Simulation summary

compound  space group  system  method  remark  result  expt.
In₂Bi(112̄0)  P6₃/mmc  -  DFT-r2SCAN  on (11−20), next to In  r²SCAN barrier height Eb for dissociative chemisorption of gaseous CO₂ 1.4 eV; dissociation barrier of adsorbed CO₂ (r2SCAN) 1.48 eV; r2SCAN saddle-point energy for CO₂ dissociation 1.40 eV  -
LiMg2Hf4B12H  R3m  -  DFT-r2SCAN  -  ρ_calc 7.54 g cm⁻³; DOS(EF) 0.086 per eV per atom  -
Sc₃ZrC₃  I4₁32  -  DFT-r2SCAN  the magnetic order is undecided  net magnetic moment μ 0.14 μB/atom  -
Ba₂Sr₃Ca(BO₃)₄  P2/m  -  DFT-HSE06  -  net magnetic moment μ 0.00 μB/atom  -
Sn3GeS8  R-3m  -  r2SCAN+rVV10  -  E_f -0.44 eV atom⁻¹  -
K₃Pt₄Sn₄  I4̄3m  -  DFT-r2SCAN  -  mean atomic volume 25.5 Å3/atom  -
KNa2Sc4Cu5Sn5  P3m1  -  r2SCAN+rVV10  -  compression modulus 27 GPa  -
SnGeO₄  Cmmm  -  DFT-HSE06  -  mean atomic volume 10.6 Å3/atom  -
Ca₁₅RuO₁₆  Im3̄m  -  DFT-r2SCAN  -  compression modulus 123 GPa  -
Tl₂WO₆  P2/c  -  DFT-HSE06  -  calculated smallest direct band-gap energy Eg,dir 2.40 eV  -
Co₅Ga₄Ge  C2/m  -  DFT-r2SCAN  -  calculated energy band gap 0.00 eV  -
TaNb₁₁Si₁₁B  Cm  -  DFT-r2SCAN  -  mean atomic volume 15.0 Å3/atom  -
InAlN₂  P1  zirconium substituting for aluminum  the study of a defect (r2SCAN+rVV10, against HSE06's band edges)  -  E_form (mid-gap Fermi level, growth conditions favoring the defect) -0.80 eV  -
Nb₄FeOs₃Sb₄  P4̄3m  -  DFT-r2SCAN  -  compression modulus 190 GPa  -
Sc₇HfW₁₁SbO₄₈  P1  -  DFT-r2SCAN  -  calculated energy band gap 3.78 eV  -
HfTa₂N₂Se₂  P3̄m1  -  DFT-r2SCAN  -  shear modulus 48 GPa; modulus of elasticity 116 GPa  -
LaMg₂Ni₉(112̄0)  R3̄m  -  DFT-r2SCAN  -  work function Φ 3.76 eV  -
chromium aluminum carbide MAX phase(101̄1)  P6₃/mmc  NM calculation  DFT-PBEsol  -  surface energy σ 2.52 J m⁻²  -
Ca₂Ru₂Al₂B  P4/mmm  -  DFT-r2SCAN  -  E_f -0.48 eV atom⁻¹  -
Hg₇In₂Se₈S₂  P4̄  -  r2SCAN+rVV10  -  compression modulus 37 GPa  -
WN2  Fd-3m  (100) surface  r2SCAN+rVV10  -  surface energy σ 1.13 J m⁻²  -
ReN₂H  P6₃mc  -  DFT-HSE06  -  calculated energy band gap 0.45 eV  -
HfTi₂HgC₂Bi  R3m  -  DFT-r2SCAN  -  compression modulus 105 GPa  -
Sc2ZrO  Cmmm  -  DFT-r2SCAN  -  shear modulus 59 GPa; modulus of elasticity 149 GPa  -
Y13Hf16N30  P-3m1  -  DFT-r2SCAN  -  shear modulus 150 GPa; modulus of elasticity 368 GPa  -
X2-LSO  C2/c  -  DFT-HSE06  -  calculated smallest direct band-gap energy Eg,dir 6.32 eV  optical gap = 6.6 eV (8 K)
HgAu₂O(CO₃)  P1  -  r2SCAN+rVV10  -  calculated energy band gap 1.60 eV  -
InIrO₄  Cmmm  -  DFT-r2SCAN  -  ρ_calc 8.64 g cm⁻³; energy relative to the most stable decomposition products 29 meV atom⁻¹; atomization energy per atom 4.70 eV atom⁻¹  -
AgCuAl2O4  R-3m  -  r2SCAN+rVV10  -  calculated energy band gap 1.30 eV  -
GaTi2VO8  Pc  (010) surface  r2SCAN+rVV10  -  semi-local DFT electron affinity (EA) 6.47 eV; ionisation potential from a semi-local functional 8.69 eV  -
Ba₈Hf₃Sb₄O₂₄(100)  Pm3̄m  -  DFT-r2SCAN  -  E_vac − E_VBM 5.97 eV  -
InGaN₂  Pna2₁  -  DFT-r2SCAN  -  electronic part of the relative permittivity at the r²SCAN level 6.57  -